Simulation summary

With LDA, we obtain for Se replacing N (Se(N)) in wurtzite gallium mononitride (1 in 18) a calculated largest energy gap near the Fermi level of 1.500 eV and a calculated electronic gap between occupied and empty levels of 0.000 eV. In experiments on undoped GaN (wurtzite, P63mc), the band gap is 3.4 eV (optical).

Calculations on Ti substituting for Y in YF3 (Pnma) (25% Ti) with r2SCAN yield a M_tot per cell of 1 μB and a maximum site-projected spin moment of 0.913 μB.

With PBEsol, we obtain for a neutral vacant Sn site (Va(Sn)) in SnCdTe2 (R-3m) (28-atom cell) an average outward relaxation of the first-neighbor shell around the defect of 0.005 Å and a maximum host-atom displacement of 0.114 Å.

Calculations on CaPbZrHfO6 (R3m) with MACE-MPA-0 (machine-learned potential) yield a volume of 15 Å3/atom.

With MACE-MPA-0 (machine-learned potential), we obtain for ordered EuSe0.5S0.5 (P4/mmm) a volume of 27 Å3/atom.

With PBE, we obtain for wurtzite mercury(II) sulfide(10-10) (7.4 Å film) a calculated bandgap energy of 0.7 eV. When bulk HgS (red, P3121) is measured, the band gap is 2.07 eV.

Calculations on FeCo2 (P-3m1) with PBEsol yield a volume of 11 Å3/atom.

Calculations on the (10-10) surface of Hf2ZrCN2 (P-3m1) (5.6 Å film) with PBEsol (remark: doubtful: it includes the strain energy of another functional's geometry) yield a surface energy of 3.1 J/m2.

Calculations on WTiO4(010) (Cmmm) (13.7 Å film) with PBEsol yield a vacuum work function of 4.8 eV.

With HSE06, we obtain for a neutral Si vacancy (site 4 of 4) in SnSi4C5 (P3m1) (30-atom cell) (remark: doubtful: the moment doesn't fit the electron count, so bands are partly filled on this k-mesh) a M_tot per cell of 1.111 μB and a maximum site-projected spin moment of 0.370 μB.

Calculations on Pd3PtGe4 (Pm) with SevenNet-l3i5 (machine-learned potential) yield an enthalpy of formation of -0.5 eV per atom.

Calculations on PdNiSi2(010) (Pmn21) (5.4 Å film) with r2SCAN yield an electronic density of states near the Fermi level (within about 0.2 eV) of 0.715 states/eV per atom.

With SevenNet-0 (machine-learned potential), we obtain for Ga3Al2As3Sb2 (I-4m2) a softest optical mode frequency at q = 0 (negative if unstable) of 45.02 cm-1.

Calculations on Hf3Se5S (P31m) with PBE+D3(BJ) (remark: doubtful) yield an average electronic part of the relative permittivity of 11.96 and a long-wavelength index of refraction (isotropic average) of 3.459.

Calculations on ordered InAs0.8Sb0.2 (R3m) with LDA (remark: doubtful: it includes the strain energy of another functional's geometry) yield an enthalpy of formation of -0.2 eV per atom.

With PBEsol, we obtain for a neutral F interstitial defect (F(i)) in ordered Mg0.5Zn0.5O (P3m1) (36-atom cell) a calculated largest energy gap near the Fermi level of 1.766 eV and a calculated electronic gap between occupied and empty levels of 0.000 eV. In experiments on Mg0.5Zn0.5O (alloy), the band gap is 4.5 eV (film).